Simulation summary

We ran RPBE on CrB-type YSi (space group Cmcm) and found that its calculated energy gap is 0.00 eV. In the lab, it shows a band gap of 0 eV (metallic, no gap).
We ran WC on YInGa2O6 (space group R32) and found that its calculated energy gap is 1.95 eV.
We ran TASK on zinc-blende ZnS (space group F-43m) (+1% uniaxial strain along [111]) and found that its calculated energy gap is 3.84 eV. Measurements on unstrained ZnS (zincblende, F-43m) find a band gap of 3.54 eV (300 K, direct).
When GaAlSb2 (space group R3m) (uniaxial strain ε = -4.5% along [11-20]) is calculated with PBE0@PBE, the calculated energy gap is 1.38 eV.
When Y2O3 (space group R-3c) (under biaxial strain of -1.6% in the (11-20) plane) is calculated with PBE0@PBE, the calculated energy gap is 6.81 eV. In experiments on unstrained Y2O3 (Ia-3), the band gap is 5.6 eV (approximate value).
We ran HSE06@PBE on TlTaO4 (space group Cmc2_1) (under biaxial strain of +1.6% in the (001) plane) and found that its calculated energy gap is 1.69 eV.
We ran r2SCAN+rVV10 on Li3AlAs2Mo2O14 (space group P-1) (uniaxial strain ε = -2.4% along [001]) and found that its calculated energy gap is 3.18 eV.
When WMoSe4 (space group P-6m2) (under biaxial strain of -1.2% in the (0001) plane) is calculated with GW (G0W0@PBE), the calculated energy gap is 1.23 eV. Measurements on Mo0.5W0.5Se2 (monolayer, P63/mmc) find an optical gap of 1.57 eV (monolayer, 300 K, photoluminescence).
When LiMoN2 (space group R3m) (under biaxial strain of +2% in the (10-10) plane) is calculated with PBE, the calculated energy gap is 0.00 eV.
When B2 CsCl (under biaxial strain of -1% in the (111) plane) is calculated with PBE0@PBE, the calculated energy gap is 7.40 eV. Experiment gives unstrained CsCl (Pm-3m) a band gap of 8.3 eV.
We ran LDA on PbGeSeTe (space group P4/mmm) (on the lattice of SnGeSeTe) and found that its calculated energy gap is 0.00 eV.
When W2MoSi6 (space group C222) (under biaxial strain of +2.4% in the (100) plane, other dimensions fixed) is calculated with PBE, the calculated energy gap is 0.00 eV.
We ran PBEsol+D3(BJ) on rutile ZnF2 (space group P42/mnm) and found that its calculated energy gap is 3.37 eV. Experiment gives it a band gap of 7.0 eV.
We ran HSEsol on a sheet of SnGeSe4 (-1.2% biaxial strain in its plane) (remark: doubtful: the step to a band edge, which was taken from another method's bands, may not hold here) and found that its calculated energy gap is 0.79 eV.
We ran HSE06 on Pb3ZrTi2O9 (space group Pmm2) and found that its calculated energy gap is 3.37 eV.
When PbGeO2 (space group Cm) (at 1 GPa) is calculated with LDA, the calculated energy gap is 1.34 eV.
We ran LDA on ScLuAl2O6 (space group P-3m1) and found that its calculated energy gap is 4.14 eV.
When Cu3AgCl4 (space group P-43m) is calculated with PBEsol, the calculated energy gap is 0.42 eV.
When ScAlN2 (space group P3m1) (same cell size and shape as GaAlN2) is calculated with r2SCAN, the calculated energy gap is 3.41 eV.
When Tl2BiAsSnS6 (space group P3) is calculated with WC, the calculated energy gap is 0.69 eV.
When AgHg2GaS4 (space group Pmn21) is calculated with r2SCAN, the calculated energy gap is 0.60 eV.
When Li2TaNbO6 (space group P4/m) (P = 10 GPa) is calculated with HSE06@PBE, the calculated energy gap is 3.97 eV.
We ran PBEsol on TiTa3Co8 (space group P3m1) (uniaxial [0001] strain of +1.5%, laterally clamped) and found that its calculated energy gap is 0.00 eV.
When LiTaO3 (space group R-3c) (+4.5% biaxial strain in the (0001) plane, other dimensions held) is calculated with HSE06@PBE, the calculated energy gap is 4.85 eV. Experimentally, unstrained LiTaO3 (R3c) has a band gap of 4.7 eV.
When InGaO3 (space group I4/mcm) (P = 12 GPa) is calculated with PBE, the calculated energy gap is 0.60 eV. In experiments on InGaO3 (β-Ga2O3 type, C2/m) at ambient pressure, the band gap is 3.3 eV (approximate).
We ran r2SCAN on Sr3Mo2O9 (space group R-3c) and found that its calculated energy gap is 3.08 eV.
We ran SCAN on Ru3Co (space group Imm2) and found that its calculated energy gap is 0.00 eV.
When tetragonal BaTiO3 (space group P4mm) is calculated with GW (G0W0@PBE), the calculated energy gap is 3.30 eV. Experiment gives BaTiO3 (P4mm) a band gap of 3.1 eV (powder, diffuse reflectance).
When KTaO3 (space group Pm-3m) is calculated with GW (G0W0@LDA), the calculated energy gap is 3.59 eV. When KTaO3 (Pm-3m) is measured, the band gap is 3.5 eV (perovskite, approximate).
When Al2Se2ClBr (space group Pmm2) (under biaxial strain of -1.2% in the (001) plane) is calculated with PBE0, the calculated energy gap is 2.55 eV.
When ZrS2 (space group P-3m1) (-1.5% biaxial strain in the (0001) plane) is calculated with PBE+D3(BJ), the calculated energy gap is 0.56 eV. When ZrS2 (P-3m1) is measured, the band gap is 1.68 eV (n-type).
We ran SCAN on hcp Y (space group P63/mmc) and found that its calculated energy gap is 0.00 eV. Measurements on it find a band gap of 0 eV (α, a metal, no gap).